Compound & Space group & System & Method & Result & expt. \\
\hline
Ba$_{2}$TiOS$_{3}$ & Immm & - & SevenNet-0+D3(BJ) (machine-learned potential) & bulk modulus 85 GPa & - \\
D022 VPt$_{3}$ & I4/mmm & - & rev-vdW-DF2 & volume 15 Å³/atom & volume = 14.36 Å³/atom (diffraction) \\
C$_{12}$H$_{28}$NiP$_{2}$Se$_{4}$ & P2$_{1}$/c & external pressure of 6 GPa & rVV10 & calculated band gap 0.9 eV & - \\
V$_{10}$Ru & C2/m & +2% (001) biaxial strain & HSE06 & calculated band gap 0.0 eV & - \\